Calculated properties

Compound, Space group, Case, Method, Remark, Result, measured
HgO, P3221, -0.75% biaxial strain in the (0001) plane, PBE+D3(BJ), -, energy difference ΔE with respect to the unstrained lattice 0.488 meV per atom; average of the two in-plane principal stresses (tension taken as positive) -0.398 GPa, -
GaAl2As3, Imm2, -, PBE, -, softest optical mode frequency at q = 0 (negative if unstable) 83.23 1/cm, -
zinc-blende ZnS, F-43m, +1.2% shear strain between [001] and [110], GW (G0W0@PBE), -, computed band gap Eg 3.34 eV, "unstrained ZnS (sphalerite, F-43m): band gap = 3.6 eV (at Γ)"
Ti3NiSi4, Pmc21, +1% biaxial strain in the (001) plane, rSCAN, -, volume 14.3 A^3/atom, -
hcp Sc, P6_3/mmc, pressurized to 1.5 GPa, PBE, -, volume 24.0 A^3/atom, Sc (P63/mmc) at ambient pressure: volume = 25.00 Å³/atom (diffraction)
cubic TiO2, Fm-3m, -, PBE, doubtful, softest optical mode frequency at q = 0 (negative if unstable) -63.62 1/cm, -
ZrSnN2Cl2, -, atomically thin sheet, PBEsol, -, electron affinity χ 5.67 eV, -
MgHgS2, R3m, -1.6% uniaxial strain along [11-20], PBE+D3, without LO-TO splitting, highest phonon wavenumber at q = 0 (without LO–TO splitting) 346 1/cm, -